Simulation summary

AlCo2Nd2 (Immm, No. 71), pressure: 5 GPa by SOGGA (remark: doubtful) => net spin moment 1.18 μ_B/atom
Co2Hf3Mn (P-3m1, No. 164) by PET-OMat-S (machine-learned potential) => VRH shear modulus G 69.76 GPa, aggregate Young's modulus Y (VRH) 182.1 GPa, C11 244.7 GPa, C12 107.7 GPa, C13 115.1 GPa, C33 236.4 GPa
Sb4Ti3 (I4/mmm, No. 139) by hybrid DFT (HSE06) => computed electronic band gap 0.00 eV
FeSbSc (P6_3mc, No. 186), nonmagnetic calculation by DFT-PBEsol => average volume per atom 17.2 Å3/atom
8H-CSi (P6_3mc, No. 186), -2.4% (11-20) biaxial strain by WC => computed min. direct gap 2.744 eV [expt.: unstrained CSi (cubic, F-43m): smallest direct gap 6.0 eV (300 K)]
MnS6F2 (C2/m), spins ferromagnetic by rev-vdW-DF2 => net spin moment 0.56 μ_B/atom
AuH2RbS2 (Pm, No. 6) by SevenNet-l3i5+D3(BJ) (machine-learned potential) (remark: doubtful: it relaxed to a cell whose proportions differ from the given one's by over 8%) => ΔHf -0.38 eV per atom
Co2Mn3Ni2Pt (Fmm2, No. 42), +2.4% (001) biaxial strain by DFT-PBEsol (remark: doubtful) => maximum distance from Pt to its first-shell neighbors 2.566 angstrom, strain component in the direction normal to (001) -2.267 %
Sr2Mo2CP2 (C2/m) by DFT (r2SCAN) => ΔHf -0.70 eV per atom
Cs2HgSe2 (C2/m), on the lattice of Cs2HgPo2 by MN12-SX (remark: doubtful: a control may not isolate what it is meant to, or may not be quite as described) => computed min. direct gap 2.107 eV [expt.: Cs2HgSe2 (Pbam): optical gap 3.0 eV (at an unstated temperature, by diffuse reflectance, on a powder)]
ordered Zn0.5Hg0.5S0.5Se0.5 (P3m1, No. 156), -4.5% biaxial strain in (10-10), no Poisson relaxation by vdW-DF-C09 => elastic strain energy 46.24 meV/atom, mean biaxial stress (tension positive) -6.580 GPa
Al5Ni4Pt (P4/m, No. 83), -2% (001) biaxial strain by DFT-PBEsol => average volume per atom 12.2 Å3/atom
AlBIn2N4 (Pm, No. 6) by PET-MAD-S 1.6 (machine-learned potential) => ΔHf -0.46 eV per atom
FHHg (P4/nmm, No. 129) by PBEsol+D3 => average volume per atom 11.8 Å3/atom
AuCoCuSn (Ama2, No. 40) by DFT (r2SCAN) => volumetric mass density 11.77 g/cm³, ⟨dNN⟩ 2.657 angstrom, lattice constant a 4.406 angstrom, unit-cell edge length b 9.748 angstrom, unit-cell edge length c 5.756 angstrom, average distance from the Co site to its 12 nearest neighbors 2.785 angstrom
ordered Mg0.25Hg0.5Zn0.25Te (P-4m2, No. 115), [001] axis strained uniaxially by +0.5% by DFT-PBEsol => computed electronic band gap 0.32 eV
MgIn2 (I4/mmm) by DFT (r2SCAN) => average volume per atom 23.8 Å3/atom
Nb2V2W (R-3m, No. 166), at the lattice parameters of V2WMn2 by DFT-PBEsol => computed electronic band gap 0.00 eV
Fe2MnNi8 (C2/m, No. 12), [100] axis strained uniaxially by +3.6% by DFT (LDA) => average DOS within approximately ±0.4 eV of the Fermi level 1.238 states/eV per atom, spin polarization P close to the Fermi level -24.54 %, maximum local spin moment 2.970 Bohr magnetons
NaLuRhSb (P4222) by PET-MAD-S 1.6 (machine-learned potential) => largest normal-mode wavenumber at the simulation cell's Brillouin-zone center 250.7 cm-1, energy per atom referenced to the F-43m atomic arrangement 123.3 meV/atom
Ba4AsS3 (Pm-3m), +2.4% biaxial strain in the (111) plane by TASK => average DOS within approximately ±0.2 eV of the Fermi level 0.574 states/eV per atom
NbO6ScSr2 (C2/m, No. 12) by MACE-MPA-0 (machine-learned potential) => ΔHf -3.25 eV per atom
LaY4ScO9 (Cm) by ωB97X => computed min. direct gap 10.65 eV
N2TiV (C2/m, No. 12) by DFT (r2SCAN) => d_min(Ti–first shell) 2.020 angstrom, maximum distance from Ti to its first-shell neighbors 2.141 angstrom
CuPbS3 (P2_1/m, No. 11) by DFT (LDA) (remark: doubtful: the cell's symmetry or starting geometry may have kept it from a lower structure) => average DOS within approximately ±0.2 eV of the Fermi level 0.525 states/eV per atom
ordered Cd0.8Zn0.2S0.6Te0.4 (Cm, No. 8) by DFT-PBEsol => ΔHf -0.52 eV per atom
Cu9Ni (Cm, No. 8), [001] axis strained uniaxially by -3% by DFT (r2SCAN) => maximum distance from Cu to its first-shell neighbors 2.624 angstrom, average transverse strain 1.212 %
AsFeO6Sr2 (I4/m, No. 87), AFM, alternating (101) planes by GW (G₀W₀@r2SCAN) (remark: doubtful: differences from other cells or methods may come from unequal k-meshes, smearings or other settings) => onset energy of strong light absorption (abs. coeff. 10/μm) 4.026 eV, reflectance (589 nm) 15.95 %, RI at 589 nm 2.330, RI at 193 nm 1.719, Im(ñ) at 193 nm 0.828
C50H48N6Se2 (P-1, No. 2) by DFT (LDA) (remark: doubtful) => effective mass of electrons 2.41 m_0
ε-Fe by DFT-PBEsol => C13 167.6 GPa, C33 667.9 GPa, C44 186.8 GPa, Poisson's ratio νH in the Hill approximation 0.242, aggregate compressional wave velocity VP 7.935 km s⁻¹, transverse acoustic velocity vT in polycrystalline form 4.632 km s⁻¹ [expt.: Fe (Im-3m): Poisson's ratio 0.293 (293 K), longitudinal speed of sound 5.96 km/s (bulk (plate) velocity); Fe (bcc, Im-3m): transverse speed of sound 3226 m/s, or 3.226 km/s (polycrystal)]
CoMnP (P-62m, No. 189), at the lattice parameters of MnRhP by DFT (r2SCAN) => bulk modulus B 50 GPa
Ba2F6Fe (I4/mmm, No. 139), FM by r2SCAN-L => maximum local spin moment 3.636 Bohr magnetons [expt.: Ba2F6Fe (I4/mmm): ordered moment 3.46 μB (for Fe, 4.2 K)]